Computed values

| Compound | Space group | Functional | Remark | Average volume per atom [Å³ per atom] | experimental value |
|---|---|---|---|---|---|
| ZrScCo4Al2 | P4/mmm, No. 123 | GGA-PBEsol | - | 13.2 | - |
| Ca2FeN2 | C2/m | SevenNet-0 (machine-learned potential) | not the ground state | 15.5 | - |
| Ga-III | I4/mmm | r2SCAN-L | - | 18.4 | Ga (Cmcm): volume 18.63 Å³/atom (220 K, diffraction) |
| MgY2 | Cmcm | GGA-PBEsol | - | 28.1 | - |
| Pd2Se3 | R-3c, No. 167 | GGA-PBEsol | - | 19.8 | - |
| Y2Ni8InSnAl4 | C2/m | PET-OMat-S (machine-learned potential) | - | 15.7 | - |
| InGa3AsPSb2 | I2_12_12_1, No. 24 | PET-OMat-S (machine-learned potential) | - | 27.5 | - |
| Hf5NbC3 | P31m, No. 157 | GGA-PBEsol | - | 15.6 | - |
| VH4O2Cl2 | C2/m, No. 12 | LDA+U | not the ground state | 11.7 | - |
| M-gadolinium tantalate | - | r²SCAN | - | 12.6 | GdTaO4 (P2/c): volume 12.61 Å³/atom (diffraction) |
| In4PSb3 | R3m, No. 160 | r²SCAN | - | 32.8 | - |
| Cd2Zn2TeS3 | Cm | GGA-PBEsol | - | 24.0 | - |
| VGa2 | Fddd, No. 70 | GGA-PBEsol | - | 16.6 | - |
| CaY2GaO | P4/mmm, No. 123 | HSE | - | 20.8 | - |
| Sc2Te3 (scandium(III) telluride) | Fddd, No. 70 | GGA-PBEsol | - | 28.5 | volume 29.41 Å³/atom (298 K, diffraction) |
| Ba2LuWO6 | Fm-3m, No. 225 | PET-OMat-S (machine-learned potential) | - | 15.0 | - |